First-principles data

KLaO₆Zr₂ (space group I-42m), at 4.5 GPa by LDA -> mean atomic volume 13 Å³ per atom
CaF₂ (space group Pnnm) by PET-OMAD-S (machine-learned potential) -> mean atomic volume 16 Å³ per atom [measured: CaF2 (Fm-3m): volume 13.58 Å³/atom (diffraction)]
AlCdInO₄ (space group R3m), -2% uniaxial strain along [0001] by PBE -> mean atomic volume 13 Å³ per atom
beta-Ga2O3 (space group C2/m), -1% uniaxial strain along [010] by GFN1-xTB (tight binding) -> mean atomic volume 11 Å³ per atom [measured: unstrained Ga2O3 (C2/m): volume 10.44 Å³/atom (273 K, diffraction)]
cubic perovskite NbO₃Sr (space group Pm-3m), +1% biaxial strain in the (001) plane by PET-MAD-S 1.6 (machine-learned potential) -> mean atomic volume 13 Å³ per atom [measured: unstrained NbO3Sr (Pnma): volume 13.07 Å³/atom (diffraction)]
CuIn2Al3O8 (space group Cm), -1.6% biaxial strain in the (001) plane by PBE -> mean atomic volume 11 Å³ per atom
antiperovskite CCo₃Sn by SevenNet-0 (machine-learned potential) -> mean atomic volume 11 Å³ per atom
Fe₃Ni₈Pt (space group Pmmm), +1.5% biaxial strain in the (001) plane by EAM (force field) -> mean atomic volume 11 Å³ per atom
HgTe (space group P3₂21) by r2SCAN -> mean atomic volume 33 Å³ per atom [measured: HgTe (F-43m): volume 33.85 Å³/atom (diffraction)]
CuPt-ordered In₀.₅Ga₀.₅As, -2% biaxial strain in the (0001) plane by MACE-MPA-0 (machine-learned potential) -> mean atomic volume 26 Å³ per atom
Al₇Tl (space group R-3m) by LDA -> mean atomic volume 18 Å³ per atom
ILi (space group P6₃mc), -1.5% biaxial strain in the (0001) plane by PET-MAD-S 1.6 (machine-learned potential) -> mean atomic volume 32 Å³ per atom [measured: unstrained ILi (Fm-3m): volume 27.00 Å³/atom (diffraction)]
ZrTiO4 (space group Pmn21) by PBEsol -> mean atomic volume 19 Å³ per atom
4H-SiC (space group P63mc), at 6 GPa by GFN1-xTB (tight binding) -> mean atomic volume 11 Å³ per atom [measured: SiC (R3m) at ambient pressure: volume 10.33 Å³/atom (diffraction)]
CdTe (space group P6₃/mmc) by r2SCAN -> mean atomic volume 29 Å³ per atom [measured: CdTe (F-43m): volume 34.01 Å³/atom (diffraction)]
corundum-type Ti2O3 (space group R-3c), -1% biaxial strain in the (10-10) plane by PBE -> mean atomic volume 10 Å³ per atom [measured: unstrained Ti2O3 (R-3c): volume 10.44 Å³/atom (diffraction)]
Hf5Al2C3 (space group R-3m), at 12 GPa by PET-OMAD-S (machine-learned potential) -> mean atomic volume 14 Å³ per atom
HfZr3O8 (space group Amm2) by SevenNet-0 (machine-learned potential) -> mean atomic volume 12 Å³ per atom
Fe₅O₈Ti (space group R-3m) by PBE+U -> mean atomic volume 11 Å³ per atom
Co2SiO4 (space group Fd-3m) by rigid-ion Morse (force field) -> mean atomic volume 10 Å³ per atom [measured: Co2SiO4 (Pnma): volume 10.51 Å³/atom (55 K, diffraction)]
Ga3Al2P5 (space group Cm) by GFN1-xTB (tight binding) -> mean atomic volume 22 Å³ per atom
BaSrZrTiO6 (space group Pmm2) by rigid-ion Morse (force field) (remark: doubtful) -> mean atomic volume 13 Å³ per atom
AlSbV₆ (space group Pm-3) by PBEsol -> mean atomic volume 14 Å³ per atom
AgCuNi₂ (space group Fm-3m) by EAM (force field) -> mean atomic volume 13 Å³ per atom